{"compound": "Hf-Au-Al compound HfAuAl", "space_group": "R3m, rhombohedral", "method": "r2SCAN", "mean atomic volume [Å³ per atom]": 19.4}
{"compound": "lithium strontium magnesium nitride (Li₂Sr₄Mg₆N₇)", "space_group": "P-3m1, trigonal", "method": "r²SCAN+rVV10", "mean atomic volume [Å³ per atom]": 15.5}
{"compound": "cubic antiperovskite Ca₃SbN", "method": "DD-r²SCANH with spin-orbit coupling", "excess of the smallest direct bandgap over the fundamental bandgap at the DD-r2SCANH level [eV]": 0.00}
{"compound": "sodium aluminum fluoride (Na₃AlF₆)", "space_group": "R3, rhombohedral", "method": "the RPA on the volume (on PBEsol's orbitals)", "RPA equilibrium volume [Å³ per atom]": 12.14, "expt.": "Na3AlF6 (P21/c): volume 11.75 Å³/atom (diffraction)"}
{"compound": "lutetium zirconium carbide (LuZr₃C)", "space_group": "Pm-3m, cubic", "method": "r2SCAN", "E_form [eV/atom]": -0.26}
{"compound": "thallium chromium titanium chloride (Tl₂CrTiCl₆)", "space_group": "C2/m, monoclinic", "method": "r2SCAN", "largest atom-resolved magnetic moment [Bohr magnetons]": 3.33, "saturation magnetisation μ_0M_s [T]": 0.00, "energy advantage of parallel spin alignment over the best alternative arrangement [meV per magnetic atom]": -107}
{"compound": "ordered Ga₂Se₀.₅S₂.₅", "space_group": "P1, triclinic", "method": "r2SCAN", "r2SCAN electronic dielectric constant": 5.80}
{"compound": "cubic Rb₂KInF₆", "method": "r2SCAN", "magnetization M [Bohr magnetons per atom]": 0.00}
{"compound": "Cu3PS4", "space_group": "I-42m", "method": "HSEsol", "calculated energy gap [eV]": 2.34}
{"compound": "InPa(BO₃)₂", "space_group": "R-3, rhombohedral", "method": "r2SCAN", "mean atomic volume [Å³ per atom]": 14.8}
{"compound": "IrTeI", "space_group": "F-43m, cubic", "method": "r²SCAN+D3", "mean atomic volume [Å³ per atom]": 29.4}
{"compound": "CdPtCl6", "space_group": "R3", "method": "r²SCAN+rVV10", "E_form [eV/atom]": -0.99}
{"compound": "Cr₃GeN", "space_group": "P-42₁m, tetragonal", "method": "r²SCAN+rVV10", "mass per unit volume [g/cm³]": 6.49, "ΔE vs. competing phases [meV per atom]": 39, "cohesive energy (E_coh) [eV/atom]": 4.37, "Fermi-level density of states [per eV per atom]": 0.47}
{"compound": "Na2H(OH)", "space_group": "P2/m", "method": "PBE", "mean atomic volume [Å³ per atom]": 14.2}
{"compound": "erbium chloride (Er₂Cl₃)", "space_group": "C2/m, monoclinic", "method": "HSE06", "remark": "4f levels left out", "calculated energy gap [eV]": 1.28}
{"compound": "Li-Sr-Rh compound Li₂SrRh₃", "space_group": "P6/mmm, hexagonal", "method": "r2SCAN", "magnetization M [Bohr magnetons per atom]": 0.00}